PBEsol+SOC predicts that CsCrAs2S7 [C2] (remark: not the ground state) has a largest on-site spin moment of 2.774 Bohr magnetons and a maximum absolute local orbital moment of 0.024 Bohr magnetons.
TASK gives Li2InNiF8 [Cmmm, no. 65] (under an applied pressure of 6 GPa) a total magnetic moment per atom of 0.2 μB per atom.
HSE06+D3 predicts that Al2TeS4 [C2/m, no. 12] has a cell length a of 12.53 angstrom, a unit cell dimension b of 3.708 angstrom, a lattice parameter c of 9.141 angstrom, a mass per unit volume of 3.029 g/cc, a mean distance to the closest neighbouring atom of 2.294 angstrom and a conventional unit cell angle β of 126.9 °.
DFT-r2SCAN gives Cr3GaC2 [P63/mmc, no. 194] a density of states N(E) averaged over approximately EF ± 0.4 eV of 0.624 states/eV per atom, a spin polarization ratio near the Fermi energy of 45.66 % and a largest on-site spin moment of 1.934 Bohr magnetons.
DFT-PBEsol gives PbBi2Ta2O9 [I4/mmm] a volume of 13 Å3/atom.
optB88-vdW predicts that Sr2GeS3 [C2/c, no. 15] (at the lattice parameters of Sr2SnS3) (remark: doubtful) has a directional harmonic mean hole mass ⟨1/mh*⟩⁻¹ of 1.789 m0.
CAM-B3LYP gives CdInAlSe4 [I-4, no. 82] a calculated band gap Eg of 4.8 eV.
TM gives MgCd3Hf4N8 [C2] a directional harmonic mean hole mass ⟨1/mh*⟩⁻¹ of 1.488 m0.
PET-OMat-S (machine-learned potential) gives Fe2CoSn [F-43m] a volume of 13 Å3/atom.
DFT-PBEsol gives FeAuPdMn [I-4m2, no. 119] a density of states N(E) averaged over approximately EF ± 0.2 eV of 0.915 states/eV per atom, a mean magnitude of the group velocity on the Fermi surface of 2.234 10⁵ m/s, a spin polarization ratio near the Fermi energy of 57.17 % and a largest on-site spin moment of 3.578 Bohr magnetons.
DFT (LDA) gives chalcopyrite LiInTe2 [I-42d, no. 122] a directional harmonic mean hole mass ⟨1/mh*⟩⁻¹ of 0.343 m0.
DFT-PBEsol gives SnGe2SiO8 [P-4, no. 81] an E_form of -1.8 eV/atom.
DFT-HSE06 gives KBaAs [P-62m] an electron effective mass of 0.20 m0.
DFT-r2SCAN gives Ba2AgLiTe2F2 [P-4m2, no. 115] (strained +4.5% in shear between [001] and [100]) a mean distance to the closest neighbouring atom of 2.731 angstrom, a d_min(Te–first shell) of 2.797 angstrom and a distance from Te to its farthest first-shell neighbor of 2.895 angstrom.
DFT-r2SCAN gives Li2Al [Immm] a density of states N(E) averaged over approximately EF ± 0.4 eV of 0.254 states/eV per atom.
DFT-HSE06 predicts that Hf2ZrTiO8 [C2/m, no. 12] (+0.5% biaxial strain parallel to (001)) has a volume of 12 Å3/atom.
DFT-PBEsol gives In2Ga2PSb3 [P3m1, no. 156] (under an applied pressure of 6 GPa) a volume of 27 Å3/atom.
v2-sregTM gives In3Al2B2N7 [I4mm, no. 107] (under an applied pressure of 9 GPa) a density of states N(E) averaged over approximately EF ± 0.4 eV of 0.093 states/eV per atom.
PET-OMat-S (machine-learned potential) gives Cr3Co [Pm-3n, no. 223] (-1.6% uniaxial strain parallel to [001]) an E_strained − E_unstrained of 3.344 meV/atom and a σ (uniaxial, tension positive) of -6.021 GPa.
DFT-PBEsol gives Mg2BeCd3Te6 [P3m1] (-0.5% biaxial strain in the (0001) plane) a directional harmonic mean hole mass ⟨1/mh*⟩⁻¹ of 0.274 m0, an E_strained − E_unstrained of 0.404 meV/atom and a half-trace of the in-plane stress tensor (compression negative) of -0.345 GPa.
DFT-PBEsol predicts that HgMg3S4 [R3m] has an elastic Debye temperature θD of 257.1 K.
DFT-r2SCAN gives Pt2FeNi [Imm2, no. 44] (remark: doubtful: it includes the strain energy of another functional's geometry) an E_form of -0.2 eV/atom.
DFT (LDA) gives MnTe [P4/nmm, no. 129] (at the lattice parameters of CoTe) a density of states N(E) averaged over approximately EF ± 0.2 eV of 0.759 states/eV per atom, a mean magnitude of the group velocity on the Fermi surface of 2.698 10⁵ m/s, a spin polarization ratio near the Fermi energy of 34.18 % and a largest on-site spin moment of 1.640 Bohr magnetons. In the lab, unstrained MnTe (hexagonal NiAs type, P63/mmc) shows an ordered moment of 4.8 μB (for Mn, neutron diffraction).
DFT-HSE06 predicts that VTe2 [P63mc] (remark: doubtful) has a total magnetic moment per atom of 0.5 μB per atom.
DFT-HSE06 gives B20 CoSi (+2% uniaxial strain parallel to [111]) a volume of 10 Å3/atom.
DFT-r2SCAN predicts that SrCu2O3 [Cmmm, no. 65] (+1.5% uniaxial strain parallel to [001]) has a volume of 13 Å3/atom.
DFT-PBEsol gives CrPt3 [I4/mmm, no. 139] (uudd state) a mean distance to the closest neighbouring atom of 2.717 angstrom.
DFT-HSE06 gives Ni3PtAu2Cu9 [Cm, no. 8] a total magnetic moment per atom of 0.2 μB per atom.
DFT-r2SCAN predicts that BaZnPb2 [I4/mmm, no. 139] has a mass per unit volume of 8.519 g/cc, a mean distance to the closest neighbouring atom of 3.300 angstrom, a cell length a of 5.181 angstrom, a lattice parameter c of 17.93 angstrom and a Pb-site bond distance averaged over the first neighbor shell of 3.471 angstrom.
DFT-HSE06 predicts that Ba2CuInO3S [P4/nmm, no. 129] has a mass per unit volume of 6.225 g/cc, a mean distance to the closest neighbouring atom of 2.325 angstrom, a cell length a of 4.173 angstrom, a lattice parameter c of 16.34 angstrom and a Ba-site bond distance averaged over the first neighbor shell of 2.677 angstrom.
MACE-MPA-0 (machine-learned potential) gives Cr3W3Ge2 [R32, no. 155] (remark: without LO-TO splitting) a highest phonon wavenumber at q = 0 (without LO–TO splitting) of 212 cm⁻¹.
BEEF-vdW predicts that AsTaO4 [Cmc21, no. 36] (remark: doubtful) has a directional harmonic mean hole mass ⟨1/mh*⟩⁻¹ of 2.677 m0.